First-principles data

Calculations on tetragonal ScGaN2 [P4/mmm] with DFT-HSE06 yield a calculated minimum direct energy gap of 1.528 eV.

With DFT-PBE, we obtain for tetragonal rutile SnO2 (+2% (001) biaxial strain, out-of-plane dimension fixed) a lowest zone-centre optic mode frequency (negative when imaginary) of 127.4 cm-1.

Calculations on rhombohedral Hf3Si3N8 [R3] with DFT-PBE yield a stiffness matrix element C33 of 387.1 GPa, a stiffness matrix element C44 of 70.10 GPa, a ν_H of 0.333, a polycrystalline P-wave velocity of 5.641 km s⁻¹, an isotropic aggregate V_S of 2.823 km s⁻¹ and a Debye temperature from elastic constants of 413.5 K.

Calculations on Hg2AsF [P-6m2] (+1.5% biaxial strain in the (0001) plane, other dimensions held) with PET-OMat-S (machine-learned potential) yield a ΔE vs. the undeformed cell of 3.124 meV/atom and a mean in-plane stress σ_∥ (positive = tensile) of 1.366 GPa.

With DFT-PBEsol, we obtain for orthorhombic Ni2GeSi [Pmc21] (+1.5% uniaxial strain parallel to [100]) an a-axis lattice constant of 3.438 Å, a unit-cell edge length b of 5.595 Å, a c-axis length of 5.195 Å, a calculated density of 7.248 g/cm^3, a nearest-neighbor distance averaged over all atoms of 2.292 Å and a shortest Ge–X distance (X in the first shell) of 2.317 Å.

Calculations on tetragonal BaSrHfTiO6 [P42/mmc] with DFT-PBE (remark: doubtful) yield a hole eff. mass (directional harmonic avg.) of 1.272 m₀.

With DFT-PBEsol, we obtain for NiAg2Al3 [P4/mmm] (-0.75% biaxial strain in the (001) plane) a mean atomic volume of 15 A^3/atom.

With DFT (LDA), we obtain for fresnoite (Ba2TiSi2O8) a mean atomic volume of 14 A^3/atom. As measured, it has a volume of 16.17 Å³/atom (diffraction).

With DFT-r2SCAN, we obtain for trigonal InB3N2P2 [P3m1] a calculated band gap of 0.0 eV.

Calculations on monoclinic NiSbTe4 [P2/m] (+1.6% uniaxial strain parallel to [100]) with PBE+D3(BJ) yield an a-axis lattice constant of 5.343 Å, a unit-cell edge length b of 3.979 Å, a c-axis length of 7.348 Å, a calculated density of 7.350 g/cm^3, a nearest-neighbor distance averaged over all atoms of 2.698 Å and a shortest Ni–X distance (X in the first shell) of 2.625 Å.

With DFT-PBEsol, we obtain for rhombohedral CuSbOSe [R3m] (at a pressure of 4 GPa) a volume strain ε_V of -4.645 %.

With DFT-r2SCAN, we obtain for monoclinic Sr3Ni10O17 [C2/m] a largest on-site spin moment of 1.780 μB.

Calculations on HfGeO4 [P-4m2] (on the lattice of HfTiO4) with DFT-PBEsol (remark: doubtful) yield an orientationally averaged electronic relative permittivity ε_r,∞ of 6.237 and an isotropically averaged refractive index n(λ → ∞) of 2.498.

With DFT-PBEsol, we obtain for monoclinic FeCo2NiB2 [Cm] (under biaxial strain of -1% in the (010) plane) a calculated band gap of 0.0 eV.

With PBEsol+D3, we obtain for zinc-blende AlAs (under biaxial strain of +0.75% in the (001) plane) a ΔE vs. the undeformed cell of 0.830 meV/atom and a mean in-plane stress σ_∥ (positive = tensile) of 0.779 GPa.

Calculations on InAlO3 [R32] with MACE-MPA-0 (machine-learned potential) yield an incompressibility of 186 GPa.

Calculations on KLaNb2O6 [P4/mmm] with MACE-MPA-0 (machine-learned potential) yield a mean atomic volume of 13 A^3/atom.

Calculations on trigonal Ni2HgSe3 [P-3m1] with PET-OMat-S (machine-learned potential) yield an enthalpy of formation of -0.3 eV atom⁻¹.

With PBE+U, we obtain for FeTaO4 [I41md] an a-axis lattice constant of 6.692 Å and a c-axis length of 6.136 Å.

With DFT-PBEsol, we obtain for alpha-Mg3Sb2 a mean atomic volume of 26 A^3/atom. When it is measured, the volume is 26.18 Å³/atom (diffraction).

Calculations on MoRuSi [P-62m] with WC (remark: doubtful: it includes the strain energy of another functional's geometry) yield an enthalpy of formation of -0.4 eV atom⁻¹.

With SevenNet-0 (machine-learned potential), we obtain for monoclinic MgHgZnTe3 [Pm] a mean atomic volume of 34 A^3/atom.

With rigid-ion Morse (force field), we obtain for orthorhombic SrSnO3 [Imma] a mean atomic volume of 13 A^3/atom. As measured, SrSnO3 (Pnma) has a volume of 13.07 Å³/atom (diffraction).

With DFT-PBE, we obtain for rhombohedral PtNi6 [R-3m] (ferromagnetic configuration) an electronic DOS in a window of about ±0.4 eV centered on the Fermi energy of 1.534 states/eV per atom, a spin polarisation near the Fermi level of -66.32 % and a largest on-site spin moment of 0.702 μB.

With CHGNet 0.3.0 (machine-learned potential), we obtain for 4H-SiC [P63mc] a mean atomic volume of 10 A^3/atom. Experiment gives SiC (51-layer polytype, R3m) a volume of 10.34 Å³/atom (diffraction).

Calculations on monoclinic Al4SiO8 [C2/m] (at a pressure of 1.5 GPa) with DFT-r2SCAN yield an electron band mass of 0.42 m₀.

With SevenNet-0 (machine-learned potential), we obtain for SnSiO4 [Pmma] a lowest zone-centre optic mode frequency (negative when imaginary) of -165.8 cm-1.

With HSE06@PBE, we obtain for orthorhombic Na3AgS2 [Ibam] (+1% (001) biaxial strain, out-of-plane dimension fixed) a calculated minimum direct energy gap of 3.570 eV.

Calculations on W3MoO12 [Amm2] (+2.4% uniaxial strain along [010]) with DFT-PBE (remark: doubtful) yield a hole eff. mass (directional harmonic avg.) of 1.692 m₀.

With PBE0@PBE, we obtain for orthorhombic GeSiO4 [Cmmm] (under biaxial strain of +3% in the (001) plane) a calculated minimum direct energy gap of 5.429 eV.

With DFT-PBE, we obtain for orthorhombic LaAg2 [Imma] (remark: doubtful: it includes the strain energy of another functional's geometry) an enthalpy of formation of -0.3 eV atom⁻¹.

Calculations on FeNiB2 [Pmc21] (+2.25% biaxial strain in the (001) plane) with DFT-PBEsol yield a ΔE vs. the undeformed cell of 11.96 meV/atom and a mean in-plane stress σ_∥ (positive = tensile) of 11.03 GPa.